Simulation summary

When PtGa2I8 (No. 12) is calculated with HSE06, the calculated lowest direct bandgap is 2.62 eV.
We ran r2SCAN on Co2(PO4)F (No. 141) and found that its magnetic moment is 0.0 μ_B/atom.
When CaCu3Co4O12 (No. 71) is calculated with r2SCAN, the formation energy per atom is -1.2 eV atom⁻¹.
When dicalcium magnesium disilicate (No. 15) is calculated with r2SCAN, the magnetic moment is 0.0 μ_B/atom.
We ran r2SCAN with spin-orbit coupling on BaPbAu4S4 (No. 5) and found that its valence-band-edge spin splitting calculated with r²SCAN is 16 meV, its r2SCAN-calculated Rashba SOC parameter α of the VB edge is 0.19 eV Å, its single-axis spin fraction at the valence band edge in r²SCAN is 67 %, its overall single-axis fraction of the VBM spin texture (r2SCAN) is 67 % and its spin splitting at the bottom of the conduction band with the r2SCAN meta-GGA is 227 meV.
We ran DD-r2SCANH with spin-orbit coupling on RbBBrF3 (No. 31) and found that its bandgap difference (lowest direct − fundamental, DD-r2SCANH) is 0.00 eV.
We ran r2SCAN on YCo2Al5 (No. 71) and found that its magnetic moment is 0.0 μ_B/atom.
We ran PBE on vanadium(III) borate (No. 2) and found that its maximum on-site magnetic moment is 1.11 μB, its μ_0M is 0.00 T and its energy of the lowest non-ferromagnetic order relative to the ferromagnetic state is -67.7 meV per magnetic atom. In experiments on VBO3 (R-3c), the net moment is 0.362 μB/atom (from static magnetisation).
When CaY3N3 (No. 221) is calculated with r2SCAN, the average volume per atom is 17 A^3/atom.
We ran PBE on NiBeB (No. 63) and found that its formation energy per atom is -0.2 eV atom⁻¹.
We ran PBEsol+DMFT at 600 K with a fixed double counting, paramagnetic on O3-NaTiO2 (No. 166) (double counting: fixed, kelvin: 600) and found that its paramagnetic DMFT band gap is 0.0 eV, its m*/m_DFT from DMFT is 1.7, its γ per formula unit (DMFT) is 9.7 mJ/(mol K²), its maximum persistent local moment μ_loc (one Cartesian component, paramagnetic DMFT) is 0.4 μB and its largest single-axis instantaneous local moment from dynamical mean-field theory is 1.38 μB.
We ran PBE on pseudobrookite iron(III) titanate and found that its magnetic moment is 0.0 μ_B/atom.
When spinel ZnSc2Te4 is calculated with r2SCAN+rVV10, the magnetic moment is 0.0 μ_B/atom.
We ran r2SCAN on Eu2HIF2 (No. 164) and found that its calculated density is 6.52 g/cm³, its decomposition energy (negative if stable) is 45 meV per atom and its cohesive energy E_c is 4.29 eV atom⁻¹.
We ran r2SCAN on cadmium metasilicate (No. 15) and found that its average volume per atom is 12 A^3/atom. In the lab, CdSiO3 (P21/c) shows a volume of 12.62 Å³/atom (293 K, diffraction).
When MnPt6Zn (No. 225) is calculated with r2SCAN, the magnetic moment is 0.0 μ_B/atom.
We ran PBE on YTiGe (No. 139) and found that its magnetic moment is 0.5 μ_B/atom.
We ran PBE on TiOsB (No. 63) and found that its calculated density is 11.82 g/cm³, its decomposition energy (negative if stable) is 191 meV per atom, its cohesive energy E_c is 7.22 eV atom⁻¹ and its DOS at the Fermi level is 0.55 per eV per atom.
When MgCoNiGa (P4/nmm) is calculated with r2SCAN, the magnetic moment is 0.0 μ_B/atom.
We ran r2SCAN+rVV10 on NiGeAs2O6 (No. 146) and found that its formation energy per atom is -1.4 eV atom⁻¹.
When K3BeH5 (No. 140) is calculated with DD-RSH-CAM, the calculated E_g^dir − E_g (DD-RSH-CAM) is 0.02 eV.
When CeCoIn5 (No. 123) is calculated with r2SCAN, the bulk modulus B is 66 GPa. Experiment gives it a bulk modulus of 72.8 GPa.
We ran r2SCAN on BaZr2SnS6 (No. 31) and found that its magnetic moment is 0.0 μ_B/atom.
When magnesium monosulfide (No. 194) is calculated with r2SCAN, the average volume per atom is 21 A^3/atom. In experiments on MgS (Fm-3m), the volume is 17.61 Å³/atom (diffraction).